Simulation summary

Crystal & Space group & System & Method & Remark & Result & experiment \\
\hline
MgCdZn$_2$O$_4$ & Amm2 & uniaxial [010] strain of +0.8% & PBEsol & - & direction-averaged hole mass m$_h$ (harmonic mean) 0.476 m_0; energy difference ΔE with respect to the unstrained lattice 0.158 meV/atom; uniaxial stress (tension positive) 0.754 GPa & - \\
MoFeNi & P21/m & - & PBE & - & lattice parameter a 4.721 Å; unit cell dimension b 7.637 Å; c lattice constant 4.722 Å; lattice parameter β (conventional cell) 119.9 deg & - \\
PtCoO2 & R-3m & - & PBE & - & volume 10.5 Å3/atom & - \\
t-Se & - & - & PBE+D3(BJ) & doubtful & ΔE (vs. Pm$\bar{3}$m phase) -101.1 meV/atom & - \\
TiWN$_2$ & R$\bar{3}$m & at 6 GPa & WC & - & density of states within about 0.2 eV of the Fermi energy 0.503 states/eV per atom; average Fermi velocity 6.208 10⁵ m/s & - \\
Hg$_2$ZnS$_2$Se & I$\bar{4}$m2 & - & Stillinger-Weber (force field) & - & lowest q = 0 optical phonon frequency ν$_{opt}$ (minus sign if imaginary) 51.06 cm-1 & - \\
GeSb$_2$Te$_4$ & - & sheet & PBE & - & lattice parameter a 4.257 Å; mean nearest-neighbour distance 2.983 Å; thickness excluding van der Waals radii 11.13 Å; smallest first-neighbour distance of germanium 2.833 Å; d$_{max}$ from Ge to its first coordination shell 2.833 Å & - \\
MgVHg$_6$ & P$\bar{6}$m2 & - & PET-OMat-S (machine-learned potential) & doubtful: it relaxed to a cell whose proportions differ from the given one's by over 8% & G$_{VRH}$ 7.82 GPa; E$_{Hill}$ 22.08 GPa; elastic modulus C$_{11}$ 45.67 GPa; elastic modulus C$_{12}$ 35.40 GPa; elastic modulus C$_{13}$ 40.90 GPa; elastic modulus C$_{33}$ 67.40 GPa & - \\
PtSi & Pm$\bar{3}$m & - & PBEsol & - & mass density 13.12 g/cm^3; mean nearest-neighbour distance 2.638 Å; lattice parameter a 3.046 Å; mean Pt-site bond distance (CN = 8) 2.638 Å & PtSi (MnP type, Pnma): density 12.394 g/cm³ (X-ray density) \\
TiCoIr & Imma & - & vdW-DF-cx & - & calculated energy band gap 0.00 eV & - \\
SnCuO$_2$ & Pm & - & PBE & - & mass density 6.503 g/cm^3; mean nearest-neighbour distance 2.037 Å; lattice parameter a 4.598 Å; unit cell dimension b 3.353 Å; c lattice constant 10.71 Å; lattice parameter β (conventional cell) 96.25 deg & - \\
Ga$_3$As$_2$Sb & I$\bar{4}$m2 & constrained to the In$_3$As$_2$Sb lattice & PBE+D3 & - & calculated energy band gap 0.00 eV & - \\
Co$_5$PdGe$_2$Si & Amm2 & constrained to the Pt$_5$PdGe$_2$Si lattice & PBE & - & net magnetic moment μ 0.58 μB/atom & - \\
thortveitite-type In$_2$Si$_2$O$_7$ & - & constrained to the In$_2$Ge$_2$O$_7$ lattice & PBEsol & - & calculated direct band gap 2.145 eV & - \\
ZrS2 & Pca21 & -0.75% uniaxial strain along [100] & PBEsol & - & lattice parameter a 6.328 Å; unit cell dimension b 6.031 Å; c lattice constant 6.099 Å; mass density 4.433 g/cm^3; mean nearest-neighbour distance 2.510 Å; smallest first-neighbour distance of zirconium 2.462 Å & unstrained ZrS2 (C6 (CdI2 type), P-3m1): density 3.87 g/cm³ (298 K) \\
rutile NiF2 & P42/mnm & +0.8% biaxial strain in the (001) plane & r2SCAN & - & calculated energy band gap 3.02 eV & unstrained NiF2 (P42/mnm): band gap 9.0 eV \\
Mo6NiTe8 & R-3 & on the lattice of Mo6NiSe8 & LDA & - & calculated energy band gap 0.00 eV & - \\
Na$_3$BiSe$_3$ & P2$_1$3 & at 1 GPa & PBE & doubtful & direction-averaged hole mass m$_h$ (harmonic mean) 1.589 m_0 & - \\
Ti$_2$C & Fd$\bar{3}$m & +1% (001) biaxial strain & PET-OMat-S (machine-learned potential) & - & volume 13.5 Å3/atom & - \\
Tl & P63/mmc & - & r2SCAN+D3(BJ) & - & volume 29.1 Å3/atom & volume 28.04 Å³/atom (5 K, diffraction) \\
GeTi$_3$O$_8$ & Cmmm & - & PBE & - & E$_f$ -2.66 eV per atom & - \\
akimotoite (MgSiO$_3$) & - & -1.5% (0001) biaxial strain & r2SCAN & - & lattice strain Δd/d$_0$ of the (0001) planes 0.671 % & - \\
LiPdAl$_2$ & Fm$\bar{3}$m & - & WC & - & density of states within about 0.2 eV of the Fermi energy 0.223 states/eV per atom; average Fermi velocity 10.87 10⁵ m/s & - \\
GaTaAs$_2$Br$_2$ & Pm & at 1.5 GPa & PBE+D3(BJ) & - & lattice parameter a 5.746 Å; unit cell dimension b 3.563 Å; c lattice constant 6.472 Å; mass density 7.043 g/cm^3; mean nearest-neighbour distance 2.584 Å; smallest first-neighbour distance of tantalum 2.540 Å & - \\